PBEsol predicts that NbW2Mo (F-43m) has a lowest Γ-point phonon frequency excluding acoustic modes (imaginary reported as negative) of 181.6 cm^-1, an electron-phonon coupling constant λ of 0.253 and an electronic mean free path at T = 300 K of 17.15 nm.
PET-OMAD-S (machine-learned potential) predicts that Sc4Cu4O4SSe3 (P4mm) (remark: without LO-TO splitting) has a top zone-centre optical mode of 636 cm^-1.
r²SCAN predicts that LiNbO3-type zinc metatitanate (R3c) has a lowest Γ-point phonon frequency excluding acoustic modes (imaginary reported as negative) of 127.2 cm^-1, an average lattice thermal conductivity at 300 K of 5.279 W/m-K, a phonon thermal conductivity perpendicular to the c-axis at 300 K of 5.109 W/m-K, a c-axis κ_lat at 300 K of 5.618 W/m-K and an orientation-averaged phonon thermal conductivity at 300 K for isotopically pure material of 5.317 W/m-K.
M06 gives ScAgCr2O8 (I-4m2) a calculated E_g^dir of 2.894 eV.
r²SCAN predicts that HfTiN2O (I4mm) has a static dielectric constant κ of 23.0.
HSE06 predicts that Hf2VTiN4 (Pmm2) (remark: doubtful: it includes the strain energy of another functional's geometry) has a formation energy from the elements of -1.70 eV per atom.
LDA gives ZrTiSe3Te (P3m1) a N(E) within ~0.2 eV of E_F of 0.295 states/eV per atom.
HSE06+D3(BJ) predicts that TiTeSe4 (C2/m) (in the unit cell of ZrTeSe4) has a calculated E_g of 0.37 eV.
HSE06 gives BeZnHgTe3 (Cc) (remark: without LO-TO splitting) a top zone-centre optical mode of 449 cm^-1.
mBEEF gives Co2N (dicobalt nitride) (Pnnm) (+1.6% biaxial strain parallel to (001)) a mean atomic volume of 8.9 Å³/atom. As measured, unstrained Co2N (Pnnm) has a volume of 9.52 Å³/atom (diffraction).
MACE-MPA-0 (machine-learned potential) gives NiGaAs (F-43m) an arithmetic mean of the Voigt and Reuss shear moduli of 29.44 GPa, a VRH Young's modulus of 80.58 GPa, a c11 of 146.2 GPa, a c12 of 80.34 GPa, a c44 of 27.33 GPa and a polycrystalline Poisson's ratio ν (Hill average) of 0.369.
HISS predicts that Ga4AlAs2Bi3 (Imm2) has a mean atomic volume of 27.4 Å³/atom.
PET-OMat-S (machine-learned potential) gives SrMnCoP2 (I-4m2) a lowest Γ-point phonon frequency excluding acoustic modes (imaginary reported as negative) of 111.3 cm^-1.
PET-MAD-S 1.6 (machine-learned potential) predicts that In2Al3As2Sb3 (Imm2) has a Debye temperature from elastic constants of 257.0 K.
r²SCAN predicts that La4Lu3ScO12 (P-1) has a largest normal-mode wavenumber at the simulation cell's Brillouin-zone center of 647.3 cm^-1 and a mixing enthalpy with respect to Pnma LaLuO3 and Pnma LaScO3 of 5.847 meV atom⁻¹.
rVV10 predicts that Sn3WS6Se2 (P3m1) has a formation energy from the elements of -0.39 eV per atom.
r2SCAN+rVV10 predicts that cubic TiS2 (Fd-3m) has a mean atomic volume of 19.3 Å³/atom. When TiS2 (C2/m) is measured, the volume is 39.12 Å³/atom (diffraction).
HSE06 predicts that Zr2CSb (P6_3/mmc) (remark: without LO-TO splitting) has a top zone-centre optical mode of 550 cm^-1.
r²SCAN predicts that fluorite calcium difluoride (+2.25% shear, axes [001] and [110]) has a strain energy of 0.747 meV atom⁻¹ and a τ of 0.791 GPa.
MACE-MPA-0 (machine-learned potential) gives Fe8Ga2AlZn (P-1) a transverse wave speed c_T in a polycrystalline solid of 2.919 km s⁻¹ and a Debye temperature from elastic constants of 419.8 K.
PBEsol gives RbAlS2 (C2/c) a mean atomic volume of 27.8 Å³/atom.
r2SCAN+D3(BJ) gives K2InBr5 (C2) a calculated E_g of 3.25 eV.
PBEsol gives Tl2Ga3P3S3 (Pm) a mean atomic volume of 23.3 Å³/atom.
GW (G₀W₀@r2SCAN) gives InGaZnO4 (indium gallium zinc oxide) (R3m) (under an applied pressure of 10 GPa) a calculated E_g^dir of 3.482 eV. In experiments on InGaZnO4 (R-3m) at ambient pressure, the band gap is 3.5 eV (single crystal).